First-principles data

LaFeSi2 (space group Cmcm), (100) surface, 4.1 Å film; r2SCAN meta-GGA; calculated bandgap: 0.00 eV
ceria (CeO2), (111) face, slab thickness = 9.3 Å; HSEsol; calculated bandgap: 3.55 eV; vs measured: bulk CeO2 (fluorite, Fm-3m): band gap = 3.23 eV (diffuse reflectance)
Co3Mo (space group No. 59); HSE06 hybrid DFT; calculated bandgap: 0.00 eV
CrRh8 (space group I4/mmm), (100) surface, 8.0 Å film; HISS; calculated bandgap: 0.00 eV
B2FeMn2 (space group No. 127), (101) face, slab thickness = 9.0 Å; HISS; calculated bandgap: 0.00 eV
NbRuP (space group Pnma), (010) surface, 7.4 Å film; HSE06 hybrid DFT; calculated bandgap: 0.00 eV
CrISe (space group No. 11), isolated sheet, 2-layer slab; HSE06 hybrid DFT; calculated bandgap: 1.53 eV
Cr3HfN2Zn2 (space group No. 8); PBEsol+DMFT; calculated bandgap: 0.00 eV